We ran HSE06+D3(BJ) on TaI3Br in C2/m and found that its volume is 32.2 Å³/atom.

When Zr2Pt2Se5Te3 in P3m1 (+1.2% biaxial strain in the (0001) plane) is calculated with rev-vdW-DF2, the volume is 25.1 Å³/atom.

When chalcopyrite CuAlSe2 in I-42d is calculated with PBEsol, the volume is 21.3 Å³/atom. In experiments on it, the volume is 21.54 Å³/atom (diffraction).

When La2Pd2Sn in P4/mbm is calculated with PBEsol, the volume is 23.8 Å³/atom.

When ZnIn3AsSe4 in P1 is calculated with HSE06, the volume is 28.2 Å³/atom.

We ran r²SCAN+D4 on C4H4N8 in P2_1/c and found that its volume is 10.2 Å³/atom. Measurements on it find a volume of 10.52 Å³/atom (293 K, diffraction).

We ran PET-OMAD-S (machine-learned potential) on TiVN2 in R-3m and found that its volume is 8.8 Å³/atom.

We ran PET-OMat-S (machine-learned potential) on SrPdIrAl5 in Imm2 and found that its volume is 19.2 Å³/atom.

When MnFe3Co2Ni2 in Amm2 (at 5 GPa) is calculated with MEAM (force field), the volume is 11.2 Å³/atom.

When AuAg4Zn4 in I4/mmm is calculated with optB86b-vdW, the volume is 15.9 Å³/atom.

When molybdenum(III) chloride in Pm-3m (at 1.5 GPa) is calculated with MS-PBEl, the volume is 27.0 Å³/atom. Measurements on MoCl3 (C2/c) at ambient pressure find a volume of 22.32 Å³/atom (diffraction).

We ran r2SCAN on YAlTa2O8 in I-4 and found that its volume is 10.8 Å³/atom.

We ran r2SCAN on SiO2 in Ia-3d and found that its volume is 17.2 Å³/atom. In experiments on SiO2 (P3221), the volume is 12.55 Å³/atom (diffraction).

When CdPbAsSb in I212121 is calculated with r2SCAN, the volume is 33.2 Å³/atom.

We ran r²SCAN+D3(BJ) on Nb2WVS8 in Pmm2 and found that its volume is 18.7 Å³/atom.

We ran r2SCAN on ScOF in R-3m and found that its volume is 10.8 Å³/atom. Experimentally, ScOF (P21/c) has a volume of 11.46 Å³/atom (diffraction).

When Mn4VFeGe2N2 in I422 is calculated with PET-OMat-S (machine-learned potential), the volume is 11.1 Å³/atom.

We ran PBEsol on Ag3Pd5 in Cm and found that its volume is 15.3 Å³/atom.

We ran MACE-MPA-0 (machine-learned potential) on Ba2TcO4 in I4/mmm and found that its volume is 15.8 Å³/atom.

When FeGaAl in I4mm is calculated with LDA, the volume is 12.2 Å³/atom.

When TiPtGe in P4_2/mmc is calculated with PET-OMat-S (machine-learned potential), the volume is 18.3 Å³/atom.

When Zr5WZn2 in I4/mmm (-3% biaxial strain in the (110) plane) is calculated with r2SCAN, the volume is 19.4 Å³/atom.

When Ti3Co13 in P-6m2 (at 4 GPa) is calculated with MEAM (force field), the volume is 11.3 Å³/atom.

We ran r²SCAN+rVV10 on C34H16 in P2_1/c (-2.25% biaxial strain in the (001) plane) and found that its volume is 8.8 Å³/atom. Experiment gives unstrained C34H16 (P21/c) a volume of 9.23 Å³/atom (100 K, diffraction).

When BeHgGe2P4 in Fmm2 is calculated with HSE06, the volume is 19.6 Å³/atom.

We ran PET-OMat-S (machine-learned potential) on NiRh7Pd2 in C2 and found that its volume is 14.0 Å³/atom.

We ran PBEsol on ZrTaNb in P3m1 (-2.4% biaxial strain in the (0001) plane) and found that its volume is 18.5 Å³/atom.

We ran rMS-RPBEl on V7Rh in I4/mmm (-3% biaxial strain in the (001) plane) and found that its volume is 12.8 Å³/atom.

When thortveitite-type YPS is calculated with SevenNet-0 (machine-learned potential), the volume is 13.4 Å³/atom. In experiments on it, the volume is 12.92 Å³/atom (280 K, diffraction).

When arsenic(V) chloride in C2/m (at 1 GPa) is calculated with HSE06+D3, the volume is 26.0 Å³/atom.

When C8H8O2Te2 in P-1 is calculated with HSE06+D3(BJ), the volume is 11.7 Å³/atom.

We ran HSE06+D3 on Sb4As2TeS3 in Cm and found that its volume is 25.7 Å³/atom.